First-principles data

According to DFT-PBEsol, fluorite-type SiO2 in Fm-3m has a theoretical minimum vertical band gap of 1.893 eV. Measurements on SiO2 (P42/mnm) find an optical gap of 8.75 eV (single crystal, 290 K, optical absorption threshold).

According to GW (G0W0 from PBE), Ni1 Pt1 Sn2 Zr2 in R3m has a theoretical minimum vertical band gap of 1.313 eV.

At the HSE06@PBE level, AlBN2 in P-3m1 shows a theoretical minimum vertical band gap of 3.590 eV.

At the r²SCAN+rVV10 level, t-zirconium dioxide shows a theoretical minimum vertical band gap of 4.675 eV. As measured, ZrO2 (tetragonal, P42/nmc) has a smallest direct gap of 5.87 eV (film, nanostructure, 5 nm layers in Al2O3 nanolaminate, Al2O3 absorption subtracted, optical transmission and reflection).

According to DFT-PBE, Al1 Ga1 In2 O6 in R3 ((0001) plane strained biaxially by +1.6%) has a theoretical minimum vertical band gap of 1.853 eV.

According to DFT-PBEsol, cubic sodium hexafluoroarsenate in Fm-3m (lattice fixed to that of NaPF6) has a theoretical minimum vertical band gap of 5.361 eV.

According to hybrid DFT (HSE06), vacancy-ordered double perovskite rubidium hexachlorostannate in Fm-3m ([110] axis strained by +3%, remaining dimensions unchanged) has a theoretical minimum vertical band gap of 3.878 eV. In the lab, unstrained Rb2SnCl6 (Fm-3m) shows an optical gap of 4.42 eV (powder, diffuse reflectance).

At the HSE06@PBE level, Ge4 Hf1 O16 Si2 Zr1 in C2/m ((001) plane strained biaxially by -1.5%) shows a theoretical minimum vertical band gap of 3.773 eV.